DFT results

compound	space group	theory	rigidity modulus [GPa]	E-modulus [GPa]	experiment
CuS2	No. 205	DFT (r2SCAN)	37	98	-
Ba3AlO	No. 221	DFT (r2SCAN)	17	45	-
cubic Laves phase LaIr2	-	DFT (r2SCAN)	68	182	-
omega-phase Zr	-	DFT (r2SCAN)	50	129	shear modulus 45.1 GPa (ultrasonic interferometry at 6.9-10.9 GPa), Young's modulus 118.3 GPa (ultrasonic velocities)
Nb4AlC2	No. 194	DFT (PBEsol)	110	280	-
Zr3PtN	No. 63	DFT (r2SCAN)	85	221	-
InGaSe3	No. 169	r2SCAN+rVV10	18	46	-
Zr3TiSn4O12	No. 6	DFT (r2SCAN)	45	120	-
V5Se8	No. 12	DFT (r2SCAN)	43	105	-
beta-MgAgSb	-	DFT (r2SCAN)	18	49	MgAgSb (I-4c2): Young's modulus 55 GPa (polycrystal, nanostructure, indentation)
Cr3Si-type Mo3Os	-	DFT (r2SCAN)	129	340	-
Li3Ni2Al4	No. 164	DFT (r2SCAN)	66	158	-
Sr3GaP3	No. 64	DFT (r2SCAN)	29	73	-
Hf2GeC MAX phase	-	DFT (r2SCAN)	103	257	-
Sr7Al12ZrO24Se2	No. 8	DFT (r2SCAN)	32	85	-
HfZr4O	C2/c	r2SCAN+rVV10	62	159	-
NaBa3NbO6	R-3c	DFT (r2SCAN)	43	112	-
Cu2HgSiSe2S2	No. 5	DFT (r2SCAN)	28	74	-
YMnB	No. 129	DFT (r2SCAN)	53	130	-
YIrCu	No. 62	r2SCAN+rVV10	40	109	-
SrBiO2(NO3)	No. 63	DFT (r2SCAN)	16	42	-
Ba2GaGe	Amm2	r2SCAN+rVV10	19	47	-
BaAu2Ga2	Pnma	DFT (r2SCAN)	18	49	-
Na2Sn(SO4)2	No. 166	DFT (r2SCAN)	15	40	-
V2O5	No. 62	r2SCAN+rVV10	36	88	-
Na2Ni(C3H2O3N3)4·6H2O	P-1	r2SCAN+rVV10	13	36	-
NiIn8As7S32	No. 5	r2SCAN+rVV10	11	29	-
GaAlAsP	Pmm2	r2SCAN+rVV10	50	125	-
Ag4In4WO4(SeO4)7	No. 8	DFT (r2SCAN)	20	51	-
Ag(NO3)2	C2/c	r2SCAN+D4	7	20	-
KPO2NH	No. 148	DFT (r2SCAN)	19	49	-
K2FeF5	C2/m	r2SCAN+U	23	57	-